Computed values

DFT-PBE gives zincblende Sn0.5Ge0.5 a V/N of 30.0 Å³ per atom.
PBE+D3(BJ) predicts that 6H-carborundum (P63mc (form 2) before relaxation) has a theoretical bandgap energy of 2.01 eV. Experiment gives it a band gap of 3.0 eV (6H, UV-Vis-NIR transmission).
PBE+U gives NaBaCoF6 in Cc a theoretical E_CBM − E_VBM over the mesh k-points only (may exceed the true Eg, taken as 0 if below 0.1 eV) of 2.18 eV.
DFT-PBE predicts that corderoite (Hg3S2Cl2) (under 2 GPa pressure) has a theoretical direct band gap of 2.007 eV. As measured, Hg3S2Cl2 (I213) at ambient pressure has an optical gap of 3.2 eV.